DFT results

[DFT-PBEsol] ordered Ge0.25Si0.75 in P3m1, no. 156: calculated E_g (direct) = 0.672 eV
[HSE06@PBE] ordered Cs0.5K0.5F in P4/mmm, no. 123, (110) facet, 11.7 Å film: calculated E_g (direct) = 6.277 eV
[DFT-PBEsol] MgZnO2 in P-6m2, (11-20) surface, 5.2 Å film: calculated E_g (direct) = 2.308 eV [experimental value: MgZnO2 (alloy, P63mc): band gap 4.5 eV (film)]
[PW91] TiGeO4 in Cmmm, no. 65, (010) facet, 9.6 Å film: calculated E_g (direct) = 0.694 eV
[DFT (LDA)] ordered Sn0.5Ge0.5S2 in P2/m, no. 10: calculated E_g (direct) = 0.859 eV
[HSE06@PBE] LaLuO3 in P3m1, no. 156, (11-20) facet, 5.6 Å film: calculated E_g (direct) = 4.447 eV [experimental value: bulk LaLuO3 (perovskite, Pnma): optical gap 5.6 eV]
[DFT-HSE06] GaScO3 in C2/m, no. 12, (100) facet, 12.7 Å film: calculated E_g (direct) = 5.139 eV
[DFT-PBE] YSc2In2N5 in I4mm, no. 107, (110) facet, 4.7 Å film: calculated E_g (direct) = 0.191 eV
[HSE06@PBE] GaAlO3 in R-3, no. 148, (10-11) facet, 8.1 Å film: calculated E_g (direct) = 4.631 eV [experimental value: GaAlO3 (alloy, R-3c): band gap 6.45 eV (film, XPS energy-loss onset)]
[rev-vdW-DF2] YIn2N3 in Immm, no. 71, (010) facet, 9.6 Å film: calculated E_g (direct) = 0.259 eV
[DFT-r2SCAN] Mg2Ge3O8 in C2/m, no. 12, (100) facet, 14.6 Å film: calculated E_g (direct) = 4.234 eV
[PBEsol+D3] delafossite CuInO2 in R-3m: calculated E_g (direct) = 0.538 eV
[DFT-PBE] In3Al2P3As2 in Cm, (010) surface, 6.1 Å film: calculated E_g (direct) = 0.784 eV
[HSE06@PBE] cubic K2SiF6 in Fm-3m, no. 225, (110) facet, 8.8 Å film: calculated E_g (direct) = 8.762 eV [experimental value: bulk K2SiF6 (Fm-3m): optical gap 9.6 eV (powder, 7.3 K, exciton peak in synchrotron VUV luminescence excitation spectrum)]
[HSE06@PBE] ordered Ge0.5Si0.5O2 in P21/c, no. 14, (010) facet, 6.5 Å film: calculated E_g (direct) = 4.843 eV
[DFT-PBEsol] Y3AlN4 in R-3m, no. 166, (11-20) facet, 8.3 Å film: calculated E_g (direct) = 0.516 eV